When CdB2O4 [Cccm] is calculated with SCAN, the median optical transition energy is 12.73 eV.
We ran DFT-PBEsol on CaLaAuSSe2 [Cmcm] (P = 2 GPa) and found that its CBM effective mass is 0.22 m_0.
When MoRh [P4/mmm] (-2.4% biaxial strain in the (001) plane, other dimensions held) is calculated with DFT (LDA), the DOS within ~0.2 eV of EF is 0.521 states/eV per atom and the ⟨vF⟩ is 7.452 10⁵ m/s.
When Ca2Ni3As [R-3m] is calculated with DFT-PBEsol, the volume is 15.5 Å3/atom.
When NaBaZnSb [F-43m] is calculated with DFT (r2SCAN), the CBM effective mass is 0.21 m_0.
In the lab, CdTe (F-43m) shows a Debye temperature of 158 K (from elastic constants, from measured elastic constants). In the lab, CdTe (zincblende, F-43m) shows a Poisson's ratio of 0.41, a longitudinal speed of sound of 3.4 km/s (300 K) and a transverse speed of sound of 1.7 km/s (300 K). When CdTe [P6422] is calculated with Stillinger-Weber (force field), the single-crystal elastic constant C44 is 5.79 GPa, the polycrystalline Poisson's ratio ν (Hill average) is 0.410, the isotropic aggregate VP is 3.013 km/s, the transverse elastic wave velocity in the polycrystal is 1.175 km/s and the Debye temperature ΘD from the average sound velocity is 124.8 K.
We ran DFT (r2SCAN) on NbRhPtPd [P4mm] and found that its calculated band gap Eg is 0.00 eV.
We ran DFT (r2SCAN) on Na4In4As3P [P1] and found that its cell parameter a is 5.595 angstrom, its length of lattice vector b is 8.162 angstrom, its c is 8.470 angstrom, its density ρ is 4.214 g/cc and its average nearest-neighbor distance is 2.763 angstrom.
When Ru9Co [P-6m2] is calculated with SevenNet-0 (machine-learned potential), the lowest ω_opt(Γ) (< 0 if imaginary) is -39.63 cm-1.
When Mg2IrO4 [P2/m] is calculated with SCAN+rVV10, the DOS within ~0.2 eV of EF is 0.196 states/eV per atom, the electron spin polarization in an energy window around EF is -70.13 % and the highest spin moment of any atom is 0.554 Bohr magnetons.
We ran DFT (LDA) on TaV2C2 [Immm] (using the ZrV2C2 cell parameters) and found that its DOS within ~0.2 eV of EF is 0.490 states/eV per atom.
We ran DFT-PBEsol on MgNa2SnTe4 [I-4] and found that its formation energy is -0.57 eV/atom.
When C2H8Cl2N4Te2Zn [P-1] is calculated with rVV10, the calculated band gap Eg is 2.44 eV.
We ran DFT-PBEsol on FeRu2 [P21/m] and found that its DOS within ~0.4 eV of EF is 1.194 states/eV per atom and its highest spin moment of any atom is 1.583 Bohr magnetons.
We ran optB88-vdW on K2CdZnF6 [Fm-3m] (using the Rb2CdZnF6 cell parameters) (remark: doubtful: the differences between the cells may be largely numerical noise or rounding) and found that its incompressibility is 65 GPa.
When Zn3Pb5S8 [Pm] is calculated with TM (remark: doubtful: it includes the strain energy of another functional's geometry), the formation energy is -0.51 eV/atom.